Simulation summary

r2SCAN+rVV10 predicts that trigonal Ba2H2S in P-3m1 has a shear modulus of 21 GPa and a Young's modulus of 52 GPa.

r2SCAN+rVV10 predicts that tetragonal Bi8Ni3Y4 in P-42m has a net magnetic moment of 0.00 μB/atom.

the study of a defect (r2SCAN, against HSE06's band edges) predicts that S vacancy in MgCd2S3 in Cmc21 has a defect's formation energy in mid-gap, under the growth that favours it of 1.47 eV.

r2SCANh predicts that orthorhombic BiLa3O7 in Cmcm has a net magnetic moment of 0.00 μB/atom.

vdW-DF-cx predicts that monoclinic NbTe3 in P21/m has a calculated band gap of 0.00 eV.

r2SCAN+rVV10 predicts that the (001) surface of Y2TiN in Immm has a work function of 2.92 eV.

r2SCAN, harmonic predicts that hexagonal Ga2CuAgO4 in P-6m2 has a lowest optical phonon at Γ (negative if imaginary) by r2SCAN of 44 cm⁻¹, a highest phonon at Γ without the LO shift by r2SCAN of 741 cm⁻¹, a lowest phonon among the waves that double the cell (negative if imaginary) by r2SCAN of 20 cm⁻¹, a most imaginary phonon (negative, or 0 if there is none) by r2SCAN of 0 cm⁻¹, a top of the phonon spectrum by r2SCAN of 758 cm⁻¹ and a mean phonon frequency by r2SCAN of 338 cm⁻¹.

r2SCAN+rVV10 gives the (10-1) surface plane of monoclinic Bi4P3Te in Pm a surface energy of 0.37 J/m2.

r2SCAN gives orthorhombic MnLi2N2 in Ibam a formation energy of -0.64 eV/atom.

r2SCAN gives trigonal Ho2TeS2 in P-3m1 (remark: 4f moments left out) a net magnetic moment of 0.00 μB/atom.

r2SCAN predicts that Ba2MnZn2As2O2 in I4/mmm has a bulk modulus of 68 GPa.

r2SCAN+rVV10 gives B in Pnnm a bulk modulus of 229 GPa. In experiments on it, the bulk modulus is 227 GPa (gamma-B, orthorhombic, single crystal, single-crystal XRD under pressure).

r2SCAN gives orthorhombic Hf5B6 in Cmmm an elongation of the equilibrium shape of 1.01, a flatness of the equilibrium shape of 1.323, a share of the equilibrium shape on its main form of face of 44 %, a mean surface energy of the equilibrium shape of 2.56 J/m², a formation energy of a 5 nm particle of -0.605 eV per atom and a sphericity of the equilibrium shape of 0.91.

HSE06 gives triclinic Ga20La12O47S in P1 a calculated band gap of 3.96 eV.

r2SCAN predicts that monoclinic Hf5Te in C2/m has a shear modulus of 37 GPa and a Young's modulus of 100 GPa.

r2SCAN+rVV10 predicts that monoclinic WCd3Hg8Te8S4 in Cm has a formation energy of -0.16 eV/atom.

r2SCAN predicts that the (221) surface of La3AlSe6 in Cmc21 has a surface energy of 0.50 J/m2.

r2SCAN+rVV10 gives the (100) surface of CoSbS in P213 a semilocal electron affinity of 4.44 eV and a semilocal ionisation energy of 5.25 eV.

HSE06 gives monoclinic NbYO4 in P2/c a volume of 12.2 Å³/atom. Experimentally, NbYO4 (C2/c) has a volume of 12.22 Å³/atom (diffraction).

HSE06 gives LaNdTe3 in Pnma (remark: 4f levels left out) a calculated least direct gap of 0.61 eV.

r2SCAN predicts that rhombohedral Cu15Ni2Y2 in R-3m has a density of 8.25 g/cm³, an energy above competing phases of 26 meV/atom, a cohesive energy of 4.11 eV/atom and a states at Fermi level of 0.38 per eV per atom.

r2SCAN gives the (100) surface of Nb6RuPd in Pm-3 a surface energy of 2.59 J/m2.

r2SCAN+rVV10 predicts that tetragonal Ga2MgSiN4 in I-42m has a calculated band gap of 3.33 eV.

r2SCAN predicts that the (20-21) surface plane of hexagonal FeGe has a surface energy of 1.38 J/m2.